Calculated properties

PET-OMat-S (machine-learned potential) predicts that BaIn2Ga2 in I4/mmm (at 2 GPa) has a cell volume per atom of 25.7 Å³ per atom.
DFT-r2SCAN predicts that ordered Mg0.4Cd0.6S0.6Te0.4 in R3m (under uniaxial strain of -1.6% in the [11-20] direction) has a cell volume per atom of 28.0 Å³ per atom.
GFN1-xTB (tight binding) gives Ge2C in I-4m2 a cell volume per atom of 16.1 Å³ per atom.
DFT-PBEsol predicts that ordered Sc0.5Al0.5N in R-3m (+1% (0001) biaxial strain) has a cell volume per atom of 9.9 Å³ per atom.
As measured, unstrained SrZnO2 (Pnma) has a volume of 13.90 Å³/atom (diffraction). PBEsol+D3(BJ) gives SrZnO2 in R-3m (+2.4% (0001) biaxial strain) a cell volume per atom of 18.7 Å³ per atom.
DFT-r2SCAN predicts that ordered V3W0.5Mo0.5 in Amm2 has a cell volume per atom of 13.8 Å³ per atom.
DFT (LDA) gives MgB2SeS3 in Cm (+1.5% (100) biaxial strain) a cell volume per atom of 17.3 Å³ per atom.
DFT-PBEsol gives ordered Mg0.5Zn0.5O in P4/mmm (under uniaxial strain of +3% in the [110] direction) a cell volume per atom of 9.7 Å³ per atom.
DFT-HSE06 gives Ni3Al2Sn in P-3m1 a cell volume per atom of 12.9 Å³ per atom.
PET-MAD-S 1.6+D3(BJ) (machine-learned potential) predicts that Cr2S3Se in P3m1 (at 2 GPa) has a cell volume per atom of 16.1 Å³ per atom.
DFT-r2SCAN gives Ba4PI4Br in C2/m (+1.6% biaxial strain in the (100) plane) a cell volume per atom of 47.8 Å³ per atom.
PET-OMat-S (machine-learned potential) gives GaAl2Sb3 in Imm2 a cell volume per atom of 30.2 Å³ per atom.
DFT-HSE06 gives ordered In0.25Ga0.75P0.25Sb0.5As0.25 in Pmm2 a cell volume per atom of 26.5 Å³ per atom.
DFT-HSE06 gives HfTa2O4 in I41/amd a cell volume per atom of 11.0 Å³ per atom.
r²SCAN+rVV10 predicts that LiPS in P21/m has a cell volume per atom of 18.5 Å³ per atom.
vdW-DF2 gives ordered In0.2Ga0.8Sb in R3m a cell volume per atom of 34.5 Å³ per atom.